Simulation summary

compound; symmetry; system; method; remark; result; experimental value
LiO4Cl; I-42m, tetragonal; -; OFR2; doubtful; directionally averaged hole effective mass (harmonic mean) 4.401 m₀; -
Sr2SSe; P4/mmm; -; AM05; -; atomic volume 29 Å³/atom; -
TaMoS4; P1; -; rVV10; -; calculated E_g 0.0 eV; -
CdIrNiPb; F-43m; -; DFT (PBEsol); -; "electronic DOS in a window of about ±0.2 eV centered on the Fermi energy 0.783 states/eV per atom; average band velocity magnitude at E_F 4.256 10⁵ m/s"; -
Ca6HfS8; Fm-3m, cubic; -; MACE-MPA-0 (machine-learned potential); -; bulk elastic modulus 51 GPa; -
Zr3Si; I4/mmm, tetragonal; -; vdW-DF-cx; -; "electronic DOS in a window of about ±0.2 eV centered on the Fermi energy 1.020 states/eV per atom; average band velocity magnitude at E_F 3.096 10⁵ m/s"; -
Y3GaO6; Cmc21, orthorhombic; under 4 GPa; DFT (PBEsol); -; minimum optical phonon frequency ω_min at the Γ point (imaginary modes negative) 92.73 cm⁻¹; -
Cd2HgZnSe3S; Pmm2; +2.4% biaxial strain in the (001) plane; hybrid DFT (HSE06); -; "largest Hg–ligand distance in the first coordination shell 2.684 angstrom; perpendicular strain ε_⊥ along the (001) normal -3.262 %"; -
AuAgCu; Imm2; -; r2SCAN+D3(BJ)-ATM; -; E_form 0.0 eV atom⁻¹; -
Ti3MoGe2; P4/mmm, tetragonal; -; r2SCAN+rVV10; -; electronic DOS in a window of about ±0.2 eV centered on the Fermi energy 0.624 states/eV per atom; -
AgInSiSe4; I-4, tetragonal; -; PET-OMat-S (machine-learned potential); -; atomic volume 27 Å³/atom; -
SrAgGe3; Fmm2, orthorhombic; -; DFT (r2SCAN); -; calculated E_g 0.0 eV; -
Ba2HFI2; P-4m2, tetragonal; [110] axis strained uniaxially by -0.8%; DFT (r2SCAN); -; "unit-cell edge length a 4.690 angstrom; c 7.949 angstrom; ρ 5.208 g/cm³; avg. NN distance r_NN 2.994 angstrom; minimum distance from F to its nearest neighbors 2.701 angstrom; largest F–ligand distance in the first coordination shell 2.701 angstrom"; -
Ca2NiN2; I4/mmm; -; r2SCAN+rVV10; -; E_form -0.9 eV atom⁻¹; -
CsVOBr2Cl2; C2; -; hybrid DFT (HSE06); -; E_form -1.6 eV atom⁻¹; -
Pt3Pd; I4/mmm; +3% biaxial strain in the (001) plane; r2SCAN+SOC; doubtful; E_strain 13.79 meV atom⁻¹; -
CdHg3Te4; Amm2; -; hybrid DFT (HSE06); -; atomic volume 35 Å³/atom; -
MgBi4O8; P-1; +1% biaxial strain in the (001) plane; DFT (PBEsol); without LO-TO splitting; top zone-centre optical mode 521 cm⁻¹; -
ordered InAs0.4Sb0.6; Imm2, orthorhombic; (001) biaxial strain, ε = -3%; PET-OMat-S (machine-learned potential); -; "E_strain 10.81 meV atom⁻¹; average in-plane stress (tensile positive) -1.789 GPa"; -
Pt2NiAl; P4/mmm, tetragonal; -; HSE12; -; atomic volume 13 Å³/atom; -
manganese ditelluride; P-3m1, trigonal; at the lattice parameters of VTe2; rVV10; -; "electronic DOS in a window of about ±0.2 eV centered on the Fermi energy 0.675 states/eV per atom; average band velocity magnitude at E_F 3.894 10⁵ m/s; near-E_F spin polarization -4.76 %; largest atomic spin magnetic moment 3.022 Bohr magnetons"; unstrained MnTe2 (Pa-3): ordered moment = 4.28 μB (for Mn, at 4 K)
CsLiGeF6; P312, trigonal; -; hybrid DFT (HSE06); -; calculated E_g 8.5 eV; -
TaVGe; P-62m, hexagonal; -; hybrid DFT (HSE06); -; net magnetization 0.5 μB/atom; -
Cs2Pd2CoS4; Fmmm, orthorhombic; -; r2SCAN+rVV10; -; electron effective mass m* 0.92 m₀; -